Relaxed structures from a DFT study of Ni on Ti's site in SrTiO3 (Pm-3m)

They can include metastable forms and reference structures, such as a clean host or a free molecule. Learned potentials proposed many of the starting structures, and made any amorphous part.

A periodic cell (NiO36Sr12Ti11, charge +2, net moment 2 μB), relaxed in DD-RSH-CAM with forces of up to 0.14 eV/Å left:
60
Lattice="3.9067 7.8133 3.9067 3.9067 3.9067 -7.8133 -3.9067 7.8133 -3.9067" pbc="T T T"
O 0.006 9.745 -9.752
O 1.887 11.831 -9.743
O 2.048 13.64 -7.915
O 1.954 9.826 -7.828
Sr 3.949 11.676 -7.758
Sr 3.888 15.598 -7.804
Sr -0.052 11.693 -7.736
O 2.039 3.957 -5.856
O -0.021 5.896 -5.867
Ti 1.807 5.854 -5.855
O 3.836 5.901 -5.854
O 2.048 7.792 -5.866
O 5.791 7.846 -5.865
Ti -1.965 9.747 -5.875
O 0.017 9.716 -5.873
Ti 5.822 9.692 -5.875
Ti 1.94 9.776 -5.866
O 1.932 11.716 -5.85
O 0.013 13.657 -5.917
O 3.895 13.666 -5.866
O 1.952 15.629 -5.886
O 3.899 9.823 -5.833
Ti 5.844 13.591 -5.829
Ti 1.957 13.651 -5.827
Sr -0.031 11.745 -3.952
O 1.953 1.962 -3.894
Sr 0.039 3.876 -3.87
O 1.89 5.859 -3.895
O -1.961 5.964 -3.863
Sr 0.009 7.807 -3.937
Sr 3.931 7.807 -3.873
O -1.926 9.715 -3.861
O 1.89 9.775 -3.868
O 5.873 9.79 -3.892
Sr 3.892 11.706 -3.927
O 1.931 13.674 -3.936
O 5.813 13.675 -3.928
Sr 3.864 15.611 -3.901
O -0.013 1.963 -1.951
O -1.944 3.922 -1.975
Ti 1.953 5.892 -1.972
Ti 5.946 9.743 -1.978
Ni -1.951 9.834 -1.977
O 0.058 9.785 -2.003
O 3.939 9.806 -1.954
O 1.927 15.626 -1.979
O 1.97 3.891 -1.931
Ti -1.927 5.719 -1.948
O -0.012 5.883 -1.926
O 2.01 7.81 -1.947
Ti 2.103 9.776 -1.928
O 2.002 11.755 -1.909
O 0.004 13.653 -1.939
Ti 1.884 13.659 -1.93
Sr 0.035 3.885 -0.048
O 1.961 5.867 0.009
Sr 3.92 7.786 0.016
O 1.9 9.768 -0.035
O 1.969 7.833 1.946
Sr 3.859 7.783 3.827

A periodic cell (NiO36Sr12Ti11, charge +2, net moment 6 μB), relaxed in DD-RSH-CAM with forces of up to 0.18 eV/Å left:
60
Lattice="3.9067 7.8133 3.9067 3.9067 3.9067 -7.8133 -3.9067 7.8133 -3.9067" pbc="T T T"
O 1.859 11.796 -9.759
O 2.045 13.617 -7.874
O 1.965 9.822 -7.835
Sr 3.954 11.668 -7.76
Sr 3.893 15.612 -7.792
Sr -0.058 11.683 -7.732
O 2.05 3.956 -5.859
O -0.007 5.884 -5.868
Ti 1.811 5.85 -5.861
O 3.89 5.9 -5.858
O 2.05 7.792 -5.86
O 5.791 7.858 -5.858
Ti -1.964 9.733 -5.852
O 0.022 9.717 -5.887
Ti 5.813 9.72 -5.869
Ti 1.935 9.775 -5.866
Ti 1.966 13.648 -5.854
O 0.007 13.662 -5.906
O 1.943 15.628 -5.894
O 3.911 17.534 -5.856
O 3.897 9.828 -5.832
O 1.929 11.712 -5.844
Ti 5.847 13.608 -5.833
O 3.907 13.671 -5.845
Sr -0.012 11.76 -3.958
O 1.956 1.967 -3.907
Sr 0.048 3.869 -3.871
O 1.915 5.853 -3.903
O -1.96 5.962 -3.873
Sr 0.027 7.791 -3.939
Sr 3.905 7.83 -3.863
O -1.893 9.708 -3.882
O 1.884 9.772 -3.868
O 5.865 9.795 -3.892
Sr 3.887 11.711 -3.928
O 1.93 13.669 -3.927
O 5.841 13.684 -3.92
Sr 3.856 15.609 -3.908
O -0.003 1.959 -1.951
O -1.934 3.923 -1.982
Ti -1.932 5.732 -1.952
Ti 1.96 5.881 -1.971
O 1.992 7.816 -1.95
Ti 5.944 9.743 -1.967
O 0.005 9.788 -1.965
O 3.925 9.805 -1.95
Ni -1.963 9.854 -1.965
O 1.937 15.619 -1.987
O 1.971 3.893 -1.923
O -0.008 5.879 -1.94
Ti 2.1 9.775 -1.931
O 1.978 11.746 -1.915
O 0.001 13.661 -1.937
Ti 1.882 13.66 -1.943
Sr 0.009 3.909 -0.053
O 1.958 5.869 0.009
Sr 3.931 7.787 0.01
O 1.889 9.765 -0.034
O 1.968 7.842 1.946
Sr 3.845 7.775 3.827

A periodic cell (NiO36Sr12Ti11, charge +1, net moment 3 μB), relaxed in DD-RSH-CAM with forces of up to 0.20 eV/Å left:
60
Lattice="3.9067 7.8133 3.9067 3.9067 3.9067 -7.8133 -3.9067 7.8133 -3.9067" pbc="T T T"
O 0.048 9.841 -9.783
Ni 1.959 13.673 -9.76
O 1.983 5.88 -7.817
Sr 3.885 7.786 -7.792
O 1.948 9.725 -7.801
Sr -0.045 11.731 -7.771
O 1.959 13.737 -7.799
Ti 1.928 5.848 -5.872
O 0.039 5.862 -5.864
O -0.003 9.785 -5.852
Ti 1.974 9.776 -5.904
O 3.907 9.815 -5.865
O 1.945 11.731 -5.871
Ti 1.967 13.697 -5.924
O 3.921 13.667 -5.856
O 3.977 5.774 -5.843
O -1.924 7.824 -5.836
O 1.994 7.801 -5.843
Ti -1.953 9.777 -5.78
Ti 5.857 9.904 -5.848
O 5.863 11.74 -5.849
O 1.985 15.643 -5.825
Sr 0.048 7.829 -3.957
O 5.867 9.67 -3.965
O 1.959 5.855 -3.9
Sr 3.85 7.803 -3.893
O -1.958 9.83 -3.907
O 1.949 9.754 -3.894
Sr 0.072 11.712 -3.944
Sr 3.855 11.736 -3.895
O 1.967 13.676 -3.883
Sr 3.873 15.625 -3.876
O 1.927 3.926 -1.982
Ti -1.954 5.727 -1.989
Ti 1.958 5.857 -1.951
Ti 1.938 9.757 -1.972
O 3.903 9.77 -1.96
O 1.934 11.714 -1.955
O 5.849 11.711 -2.006
O 0.011 13.72 -1.954
Ti 1.918 13.68 -1.978
O -0.032 5.942 -1.938
O 3.905 5.865 -1.941
O -1.937 7.765 -1.943
O 1.978 7.807 -1.922
O -0.034 9.718 -1.949
Ti 5.854 9.767 -1.913
Sr 0.008 0.031 0.007
O 1.954 5.79 0.035
Sr -0.002 7.845 -0.005
Sr 3.947 7.832 -0.019
O 1.949 9.771 0.014
O 5.872 9.782 -0.032
Sr 0.021 11.696 -0.033
Sr 3.925 11.7 -0.031
O 1.975 13.635 0.009
Ti 1.96 9.768 1.943
O 3.909 9.759 1.948
O 1.953 3.963 1.952
O 1.965 11.705 1.953

A periodic cell (NiO36Sr12Ti11, charge +2), relaxed in HSE06:
60
Lattice="3.9067 7.8133 3.9067 3.9067 3.9067 -7.8133 -3.9067 7.8133 -3.9067" pbc="T T T"
Ti 1.915 9.58 -9.788
O 1.445 12.116 -9.773
O 0.013 9.751 -9.725
O 2.044 5.806 -7.76
O 1.988 9.853 -7.838
O 2.08 13.739 -7.837
O -1.953 9.742 -7.746
Sr -0.09 11.643 -7.695
Ti 1.773 5.85 -5.888
O 0.011 5.922 -5.852
O 2.154 7.76 -5.888
Ti -2.015 9.74 -5.889
O 0.059 9.718 -5.865
Ti 1.939 9.773 -5.911
O 3.945 9.811 -5.863
Ti 5.822 13.58 -5.88
O 0.029 13.673 -5.885
Ti 1.915 13.692 -5.936
O 1.953 3.912 -5.784
O 4.341 5.293 -5.841
O -1.955 7.826 -5.784
O 5.834 7.814 -5.816
O 1.974 11.724 -5.848
O 3.953 13.675 -5.79
O 1.966 15.636 -5.846
Sr -0.016 11.715 -3.959
O 2.025 5.899 -3.925
Sr -0.03 7.877 -3.942
Sr 3.89 7.856 -3.883
O 1.991 9.755 -3.901
O 5.867 9.799 -3.88
Sr 3.845 11.701 -3.949
O 1.947 13.705 -3.881
Sr 3.818 15.619 -3.933
O -1.965 5.904 -3.847
O -1.827 9.9 -3.799
O 1.927 3.944 -1.97
Ti 1.908 5.885 -2.014
O -0.031 6.031 -1.973
Ti 1.969 9.767 -1.986
Ti 5.858 9.787 -2.015
Ti 1.852 13.662 -1.999
O 0.029 1.957 -1.897
O -1.9 3.907 -1.911
O 2.005 7.836 -1.923
O 0.028 9.777 -1.949
O 3.915 9.78 -1.934
Ni -1.789 9.91 -1.947
O 1.996 11.745 -1.925
O 0.004 13.656 -1.94
Sr 3.895 7.805 -0.065
Sr 0.035 3.881 -0.036
O 1.963 5.848 -0.001
Sr 0.012 7.822 0.009
O 1.97 9.788 0.042
Sr -0.025 11.697 -0.032
Sr 3.887 11.666 -0.027
Ti 1.894 5.823 1.882
O 1.983 7.802 1.929
Sr 3.841 7.744 3.786

A periodic cell (NiO36Sr12Ti11, charge +1, net moment 1 μB), relaxed in HSE06 with forces of up to 0.15 eV/Å left:
60
Lattice="3.9067 7.8133 3.9067 3.9067 3.9067 -7.8133 -3.9067 7.8133 -3.9067" pbc="T T T"
Ti 1.918 9.6 -9.792
O 1.464 12.086 -9.763
O 0.452 13.067 -9.755
O 1.993 9.844 -7.856
O 2.094 5.856 -7.771
Sr 3.918 11.716 -7.78
Sr 3.867 15.598 -7.816
Sr -0.08 11.655 -7.686
O 2.06 13.724 -7.715
O 1.944 3.929 -5.863
O 0.026 5.946 -5.851
Ti 1.789 5.851 -5.868
O 2.173 7.774 -5.888
O 5.815 7.84 -5.866
O 0.059 9.703 -5.91
Ti 5.794 9.707 -5.855
Ti 1.942 9.77 -5.89
O 3.93 9.838 -5.874
Ti 5.835 13.578 -5.856
Ti 1.926 13.682 -5.913
O 3.924 17.553 -5.864
Ti -2.012 9.725 -5.805
O 1.955 11.709 -5.833
O 0.004 13.671 -5.835
O 1.955 15.636 -5.804
O 3.959 13.684 -5.749
O 2.053 5.9 -3.953
O -1.869 9.844 -3.998
O 1.974 1.987 -3.931
O -1.96 5.956 -3.866
Sr 3.892 7.85 -3.85
Sr -0.008 7.853 -3.938
O 1.981 9.762 -3.913
O 5.858 9.762 -3.918
Sr -0.014 11.72 -3.942
Sr 3.848 11.683 -3.92
Sr 3.816 15.627 -3.917
O 1.96 13.654 -3.849
O -1.888 3.923 -1.954
O 1.906 3.968 -2.003
Ti 1.929 5.873 -1.956
O -0.039 6.062 -1.993
O 2.006 7.847 -1.953
O 0.055 9.814 -1.968
Ti 1.942 9.758 -1.961
Ni -1.784 9.907 -1.956
O -0.003 13.646 -1.953
Ti 1.855 13.651 -1.989
O 1.933 15.634 -1.975
O 3.918 9.782 -1.945
Ti 5.845 9.777 -1.919
O 2.017 11.748 -1.894
Sr 0.021 3.9 -0.037
O 1.933 5.876 -0.022
Sr 3.894 7.804 -0.029
O 1.943 9.766 0.032
Sr 3.902 11.657 -0.005
O 3.92 9.771 1.93
O 1.985 7.817 1.953
Sr 3.823 7.719 3.813

A periodic cell (NiO36Sr12Ti11, charge -1, net moment 1 μB), relaxed in HSE06 with forces of up to 0.20 eV/Å left:
60
Lattice="3.9067 7.8133 3.9067 3.9067 3.9067 -7.8133 -3.9067 7.8133 -3.9067" pbc="T T T"
O 1.964 5.854 -7.799
O 1.962 9.74 -7.801
Sr 0.026 11.731 -7.842
Sr 3.881 11.734 -7.837
O 1.946 13.671 -7.813
Sr 3.881 15.614 -7.836
O 3.959 5.844 -5.862
O 0.013 5.856 -5.853
Ti 1.982 5.86 -5.854
O 5.848 7.908 -5.854
O 0.005 9.746 -5.874
Ti 5.86 9.744 -5.85
Ti 1.953 9.766 -5.867
O 1.923 11.723 -5.861
Ti 1.946 13.669 -5.904
O 3.898 13.667 -5.853
Ti 5.858 13.673 -5.861
O 1.942 15.629 -5.871
O 5.852 15.599 -5.853
O 3.896 17.553 -5.853
O 1.965 3.911 -5.835
O -1.942 7.812 -5.849
O 1.987 7.806 -5.849
Ti -1.951 9.766 -5.817
O 3.891 9.813 -5.844
O 1.979 5.867 -3.907
Sr -3.884 7.824 -3.885
Sr -0.033 7.823 -3.884
Sr 3.936 7.8 -3.931
O -1.947 9.769 -3.908
O 1.927 9.76 -3.906
O 5.861 9.804 -3.893
Sr -0.029 11.706 -3.88
Sr 3.912 11.72 -3.91
O 1.963 13.681 -3.906
Sr 3.909 15.623 -3.915
O 0.009 1.96 -1.961
O 1.983 3.905 -1.952
O 0.016 5.813 -1.97
Ti -1.957 5.881 -1.965
O -1.942 7.718 -1.959
O 1.92 7.822 -1.964
Ni -1.954 9.766 -1.954
O -0.053 9.782 -1.951
Ti 1.921 9.762 -1.961
O 3.894 9.77 -1.96
O 1.941 11.716 -1.978
O 0.01 13.7 -1.96
Ti 1.956 13.672 -1.972
Ti 1.95 5.855 -1.948
O 3.902 5.881 -1.939
Ti 5.854 9.762 -1.936
Sr 0.023 3.89 0.022
O 1.944 5.886 -0.012
Sr 3.902 7.814 0.007
O 1.942 9.773 -0.015
O 5.85 9.759 -0.001
Sr 3.899 11.716 0.002
O 1.952 13.636 -0.014
O 1.962 7.841 1.947

A periodic cell (NiO36Sr12Ti11, charge +2), relaxed in DD-RSH-CAM with forces of up to 0.14 eV/Å left:
60
Lattice="3.9067 7.8133 3.9067 3.9067 3.9067 -7.8133 -3.9067 7.8133 -3.9067" pbc="T T T"
Ti 1.94 9.565 -9.772
O 1.444 12.145 -9.757
O 0.006 9.75 -9.747
O 1.971 9.822 -7.856
O 2.072 13.784 -7.868
O 2.033 5.828 -7.771
O -1.957 9.768 -7.77
Sr 3.912 11.737 -7.796
Sr 3.876 15.585 -7.831
Sr -0.077 11.655 -7.688
O 4.351 5.322 -5.85
Ti 1.756 5.844 -5.868
O -0.004 5.911 -5.859
O 2.119 7.767 -5.884
Ti -1.995 9.746 -5.85
O 0.05 9.729 -5.876
Ti 5.804 9.738 -5.892
Ti 1.945 9.759 -5.879
O 3.936 9.796 -5.877
O 1.971 11.734 -5.893
Ti 5.834 13.578 -5.858
O 0.016 13.672 -5.893
Ti 1.937 13.681 -5.872
O 1.948 3.913 -5.834
O -1.948 7.829 -5.822
O 3.949 13.683 -5.811
O 1.95 15.639 -5.836
O -1.984 5.922 -3.875
O 2.008 5.876 -3.942
Sr 3.916 7.838 -3.866
Sr 0 7.875 -3.921
O 1.979 9.778 -3.92
O 5.866 9.773 -3.901
Sr -0.006 11.708 -3.93
Sr 3.847 11.687 -3.932
O 1.952 13.686 -3.914
Sr 3.819 15.626 -3.911
O -1.825 9.871 -3.829
O 1.917 3.944 -1.963
Ti 1.939 5.882 -1.976
O -0.051 6.024 -1.986
O 1.989 7.838 -1.963
Ti 1.988 9.764 -1.958
Ti 5.881 9.772 -1.976
O 0 13.676 -1.966
O 0.029 1.946 -1.899
O -1.89 3.897 -1.941
O 0.017 9.777 -1.95
O 3.901 9.786 -1.948
Ni -1.788 9.917 -1.95
O 1.979 11.75 -1.927
Ti 1.849 13.657 -1.948
Sr 0.043 3.891 -0.021
O 1.949 5.875 -0.019
Sr 3.91 7.81 -0.036
O 1.981 9.764 0.029
Sr 3.915 11.655 -0.005
O 1.948 3.908 1.949
O 1.968 7.8 1.95
Sr 3.837 7.743 3.808

A periodic cell (NiO36Sr12Ti11, charge +2), relaxed in DD-RSH-CAM with forces of up to 0.12 eV/Å left:
60
Lattice="3.9067 7.8133 3.9067 3.9067 3.9067 -7.8133 -3.9067 7.8133 -3.9067" pbc="T T T"
Ti 1.92 9.579 -9.791
O 1.332 12.051 -9.828
O 0.369 12.961 -9.76
O 1.986 9.839 -7.858
O 2.066 5.863 -7.762
O -1.924 9.796 -7.799
Sr 3.927 11.719 -7.773
Sr 3.886 15.606 -7.814
O 2.026 13.719 -7.703
Sr -0.059 11.649 -7.635
Ti -2.025 9.735 -5.973
O 1.958 3.927 -5.856
Ti 1.771 5.836 -5.886
O 5.793 7.912 -5.904
O 0.061 9.714 -5.874
Ti 5.783 9.723 -5.926
Ti 1.943 9.778 -5.867
O 3.916 9.849 -5.887
O 5.865 11.748 -5.851
Ti 5.832 13.587 -5.88
Ti 1.937 13.697 -5.908
O 3.928 17.545 -5.861
O 0.016 5.925 -5.842
O 2.151 7.754 -5.841
O -1.956 7.868 -5.755
O 1.955 11.721 -5.815
O 0.008 13.651 -5.816
O 3.953 13.698 -5.776
O 1.952 15.649 -5.809
Sr 0.082 7.82 -3.966
O 2.031 5.834 -3.92
O -1.961 5.916 -3.862
Sr 3.904 7.866 -3.856
O 2.018 9.764 -3.918
O 5.862 9.772 -3.903
O -1.918 9.87 -3.93
Sr 3.848 11.691 -3.941
Sr 0.065 11.762 -3.946
Sr 3.838 15.619 -3.934
O 1.967 13.714 -3.83
Ti 1.948 5.892 -1.965
O -0.03 6.025 -1.982
O 2.05 7.817 -1.983
O 0.132 9.719 -1.963
Ti 1.952 9.749 -1.963
Ti 5.851 9.778 -2.015
Ti 1.857 13.649 -1.968
O -0.002 13.677 -1.959
O -1.894 3.912 -1.944
O 1.947 3.903 -1.858
O 3.95 9.792 -1.932
Ni -1.742 9.958 -1.873
O 1.988 11.755 -1.918
Sr 3.886 7.793 -0.069
Sr -0.042 3.951 -0.05
O 1.932 5.937 -0.018
O 1.972 9.769 0.027
Sr 3.882 11.671 -0.038
O 3.924 9.767 1.931
Sr 3.776 7.703 3.732

A periodic cell (NiO36Sr12Ti11, charge +1, net moment 1 μB), relaxed in DD-RSH-CAM with forces of up to 0.14 eV/Å left:
60
Lattice="3.9067 7.8133 3.9067 3.9067 3.9067 -7.8133 -3.9067 7.8133 -3.9067" pbc="T T T"
O 1.321 12.033 -9.758
O 0.369 12.955 -9.751
O 1.99 9.842 -7.861
O 2.076 5.857 -7.766
O -1.926 9.798 -7.833
Sr 3.868 15.599 -7.823
O 2.044 13.72 -7.723
Sr -0.098 11.635 -7.63
Ti 1.769 5.854 -5.87
O 2.158 7.771 -5.884
O 5.77 7.906 -5.872
O 0.063 9.708 -5.895
Ti 5.791 9.723 -5.866
Ti 1.956 9.778 -5.883
O 3.92 9.868 -5.885
Ti 5.843 13.59 -5.859
Ti 1.936 13.682 -5.921
O 3.929 17.541 -5.867
O 1.955 3.937 -5.849
O 0.013 5.936 -5.847
Ti -2.008 9.721 -5.792
O 1.949 11.715 -5.834
O 0.009 13.661 -5.833
O 3.958 13.687 -5.77
O 1.958 15.639 -5.815
O 2.039 5.903 -3.954
O -1.882 9.829 -3.985
O -1.97 5.948 -3.859
Sr 0.025 7.855 -3.946
O 2.011 9.764 -3.922
O 5.865 9.79 -3.917
Sr -0.009 11.721 -3.944
Sr 3.853 11.689 -3.921
Sr 3.809 15.631 -3.914
Sr 3.904 7.871 -3.84
O 1.962 13.661 -3.849
O 0.02 1.958 -1.959
O -1.884 3.914 -1.954
O 1.905 3.971 -1.991
Ti -1.976 5.675 -1.978
Ti 1.947 5.888 -1.954
O -0.044 6.061 -1.991
O 2.049 7.837 -1.964
O 0.124 9.739 -1.962
Ti 1.953 9.757 -1.956
Ni -1.76 9.941 -1.955
Ti 1.857 13.648 -1.988
O -0.001 13.654 -1.961
O 1.937 15.634 -1.967
O 3.946 9.793 -1.944
Ti 5.856 9.778 -1.927
O 2.003 11.749 -1.905
Sr 0.024 3.922 -0.042
O 1.929 5.901 -0.031
Sr 0.037 7.818 0.038
Sr 3.906 7.81 -0.035
O 1.976 9.772 0.037
Sr 3.914 11.643 -0.009
O 1.981 7.838 1.949
Sr 3.806 7.707 3.76

A periodic cell (NiO36Sr12Ti11, charge -1, net moment 3 μB), relaxed in DD-RSH-CAM:
60
Lattice="3.9067 7.8133 3.9067 3.9067 3.9067 -7.8133 -3.9067 7.8133 -3.9067" pbc="T T T"
Sr 0.009 11.733 -11.704
O -0.003 9.767 -9.76
Sr 3.917 7.797 -7.799
O 1.96 9.764 -7.807
Sr 0.01 11.73 -7.833
O 1.947 13.669 -7.782
O -0.003 5.87 -5.854
Ti 1.979 5.862 -5.858
O 3.878 5.854 -5.865
O 1.958 7.819 -5.861
O 5.852 7.85 -5.853
Ti 5.86 9.738 -5.854
O 0.002 9.761 -5.873
Ti 1.952 9.765 -5.864
O 3.901 9.783 -5.855
Ti 1.949 13.667 -5.892
O 3.904 13.665 -5.861
O 1.957 15.629 -5.858
O 5.852 15.618 -5.856
Ti -1.953 9.768 -5.829
O 1.941 11.717 -5.849
O 1.955 5.867 -3.904
Sr -0.022 7.826 -3.894
Sr 3.926 7.796 -3.921
O -1.948 9.771 -3.938
O 1.951 9.76 -3.909
O 5.864 9.78 -3.905
Sr -0.013 11.706 -3.889
Sr 3.911 11.718 -3.904
O 1.96 13.676 -3.898
O 5.85 13.67 -3.906
Sr 3.905 15.624 -3.913
O 0.003 1.962 -1.953
O 1.965 3.911 -1.964
O 0.006 5.843 -1.959
Ti -1.957 5.887 -1.96
Ti 1.951 5.857 -1.951
O -1.946 7.776 -1.961
O 1.948 7.809 -1.952
Ni -1.954 9.766 -1.954
Ti 1.925 9.76 -1.957
O 3.91 9.757 -1.959
O 1.965 11.722 -1.963
O 0.003 13.673 -1.961
Ti 1.96 13.672 -1.966
O 1.949 15.626 -1.955
O 3.904 5.866 -1.94
O 0.027 9.772 -1.949
Ti 5.85 9.763 -1.942
O 5.848 11.719 -1.944
O 1.946 5.863 -0.006
Sr -0.013 7.826 -0.015
Sr 3.905 7.812 0.005
O 1.962 9.77 -0.001
O 5.853 9.765 -0.008
Sr -0.012 11.705 -0.017
Sr 3.899 11.719 -0.004
O 1.948 13.659 -0.001
O 1.961 7.822 1.949
Ti 1.951 9.766 1.953

A periodic cell (NiO36Sr12Ti11, charge +1, atomic moments summing to 1 μB), relaxed in r2SCAN with forces of up to 0.43 eV/Å left:
60
Lattice="3.9067 7.8133 3.9067 3.9067 3.9067 -7.8133 -3.9067 7.8133 -3.9067" pbc="T T T"
Ti 1.921 9.632 -9.786
O 1.439 12.038 -9.764
O 0.414 13.06 -9.756
O 1.985 9.848 -7.852
O 2.097 5.862 -7.781
Sr 3.914 11.729 -7.78
Sr 3.87 15.601 -7.824
Sr -0.07 11.657 -7.684
O 2.047 13.715 -7.741
O 1.951 3.924 -5.864
Ti 1.818 5.846 -5.866
O 2.194 7.771 -5.889
O 5.794 7.818 -5.86
O 0.046 9.694 -5.902
Ti 5.81 9.711 -5.862
Ti 1.96 9.763 -5.875
O 3.92 9.84 -5.87
Ti 5.85 13.593 -5.86
Ti 1.94 13.678 -5.903
O 3.914 17.539 -5.871
O 0.026 5.953 -5.85
Ti -1.991 9.744 -5.813
O 1.947 11.709 -5.838
O 0.001 13.663 -5.83
O 3.952 13.687 -5.757
O 1.943 15.634 -5.808
O -1.875 9.834 -3.971
O 1.973 1.99 -3.918
O 2.065 5.899 -3.947
O -1.954 5.965 -3.883
Sr 3.911 7.845 -3.853
Sr -0.008 7.865 -3.931
O 1.967 9.755 -3.909
O 5.853 9.761 -3.909
Sr -0.004 11.724 -3.923
Sr 3.859 11.69 -3.919
O 1.968 13.651 -3.873
Sr 3.829 15.63 -3.921
O -1.877 3.925 -1.958
O 1.9 3.957 -1.994
Ti 1.938 5.889 -1.956
O -0.041 6.084 -2.001
O 0.024 9.805 -1.97
Ti 1.94 9.772 -1.956
Ni -1.805 9.885 -1.952
O -0.011 13.636 -1.961
Ti 1.872 13.664 -1.985
O 1.935 15.629 -1.979
O 2.006 7.846 -1.946
O 3.9 9.791 -1.94
Ti 5.846 9.771 -1.929
O 2.014 11.749 -1.898
Sr 0.034 3.902 -0.036
O 1.924 5.866 -0.016
Sr 3.904 7.811 -0.016
O 1.931 9.769 0.026
Sr 3.909 11.669 -0.007
O 3.916 9.769 1.929
O 1.978 7.8 1.951
Sr 3.835 7.731 3.798

A periodic cell (NiO36Sr12Ti11), relaxed in DD-RSH-CAM:
60
Lattice="3.9067 7.8133 3.9067 3.9067 3.9067 -7.8133 -3.9067 7.8133 -3.9067" pbc="T T T"
Ti 1.913 9.641 -9.791
O 0.025 9.756 -9.772
O 1.987 9.898 -7.86
O 2.065 5.859 -7.774
O -1.922 9.785 -7.835
Sr -0.074 11.65 -7.762
Sr 3.837 15.568 -7.84
O 1.978 13.638 -7.72
Ti 1.835 5.823 -5.878
O 1.96 7.864 -5.915
Ti 5.821 9.717 -5.854
O 0.03 9.784 -5.865
Ti 1.929 9.751 -5.86
O 3.916 9.818 -5.879
Ti 1.912 13.624 -5.905
Ti 5.837 13.611 -5.874
O 1.942 3.934 -5.848
O 0.012 5.905 -5.827
O 3.879 5.875 -5.805
Ti -2.003 9.725 -5.809
O 1.962 11.731 -5.791
O 0.024 13.681 -5.803
O 3.953 13.677 -5.792
O 1.972 15.64 -5.85
O 2.092 5.91 -3.954
O -1.998 9.748 -3.969
O -1.947 5.96 -3.861
Sr 0.016 7.824 -3.926
Sr 3.9 7.843 -3.876
O 2.004 9.76 -3.915
O 5.859 9.802 -3.902
Sr 7.746 11.646 -3.943
Sr -0.041 11.685 -3.913
Sr 3.86 11.678 -3.92
Sr 3.831 15.613 -3.912
O 1.976 13.68 -3.848
O 1.992 3.933 -1.975
O 0.053 5.842 -2.003
O 1.987 7.823 -1.957
Ti 1.912 9.749 -1.955
O 0.111 9.796 -1.973
Ti 1.896 13.657 -1.991
O 1.968 15.639 -1.982
O -1.927 3.908 -1.928
Ti 1.939 5.844 -1.939
O -1.924 7.78 -1.949
Ti 5.824 9.73 -1.935
Ni -1.891 9.824 -1.941
O 3.942 9.762 -1.944
O 2.008 11.754 -1.905
O 0.021 13.699 -1.934
Sr 0.006 3.913 -0.01
O 1.95 5.892 -0.012
Sr 0.023 7.8 0.012
Sr 3.896 7.796 -0.017
O 1.959 9.77 0.023
Sr 3.901 11.656 -0.002
O 3.922 9.793 1.908
O 1.963 4.01 1.961
O 1.989 7.847 1.962
